{"compound": "scandium indium aluminum nitride (ScInAlN3)", "space_group": "P3m1, trigonal", "system": "external pressure of 8 GPa", "method": "LDA", "calculated smallest direct gap [eV]": 2.192}
{"compound": "K2RbLaI6", "space_group": "R3", "method": "r2SCAN0", "calculated smallest direct gap [eV]": 5.790}
{"compound": "Ga2Al2BAs5", "space_group": "R3m", "method": "HSE06", "calculated smallest direct gap [eV]": 0.831, "hole mass (harmonic mean over directions) [m_e]": 0.183}
{"compound": "gold gallium iodide (AuGaI4)", "space_group": "I-4, tetragonal", "system": "using the AgGaI4 cell parameters", "method": "M06-SX", "calculated smallest direct gap [eV]": 3.167}
{"compound": "yttrium scandium aluminum nitride (YSc2AlN4)", "space_group": "Pm, monoclinic", "method": "HSE06", "calculated smallest direct gap [eV]": 3.272}
{"compound": "AlB4N3P2", "space_group": "R3m, rhombohedral", "method": "r2SCANh", "calculated smallest direct gap [eV]": 2.135}
{"compound": "cristobalite-type BAsO4", "space_group": "I-4", "system": "+1.2% biaxial strain in the (110) plane", "method": "evGW0@r2SCAN", "calculated smallest direct gap [eV]": 8.851}
{"compound": "titanium hafnium platinum selenide (TiHfPtSe6)", "space_group": "P312, trigonal", "method": "HSE03", "calculated smallest direct gap [eV]": 1.049}
{"compound": "ordered In0.4Al0.6P0.4Sb0.6", "space_group": "R3m, rhombohedral", "method": "HSE06", "calculated smallest direct gap [eV]": 0.191}
{"compound": "ZnTl2Cl2", "space_group": "I4/mmm", "system": "on the lattice of HgTl2Cl2", "method": "HSE06", "calculated smallest direct gap [eV]": 3.007}
{"compound": "zinc-blende Si0.5Ge0.5", "system": "external pressure of 4.5 GPa", "method": "PBE0-1/3", "calculated smallest direct gap [eV]": 4.413}
{"compound": "gallium telluride (GaTe)", "space_group": "R-3m, rhombohedral", "system": "uniaxially strained by +1.5% along [11-20]", "method": "HSE06+D3(BJ)", "calculated smallest direct gap [eV]": 1.095, "energy relative to the unstrained cell [meV/atom]": 1.550, "uniaxial stress, positive in tension [GPa]": 1.158, "expt.": "GaTe (P63/mmc): smallest direct gap 1.45 eV (film, optical transmission)"}
{"compound": "InAl3P2As2", "space_group": "P-4m2", "system": "+2% uniaxial strain along [110], other dimensions held", "method": "HSE06", "calculated smallest direct gap [eV]": 2.022}
{"compound": "BaMgBO3F", "space_group": "P-6, hexagonal", "method": "HSE06", "calculated smallest direct gap [eV]": 6.901}
{"compound": "Mg5CdS2Se4", "space_group": "P1, triclinic", "method": "PBEsol", "calculated smallest direct gap [eV]": 2.302}
{"compound": "1T-SnSe2", "space_group": "P-3m1", "method": "LDA", "calculated smallest direct gap [eV]": 0.908, "expt.": "smallest direct gap 1.97 eV (CdI2 type, single crystal, 77 K, allowed direct transitions, optical absorption edge)"}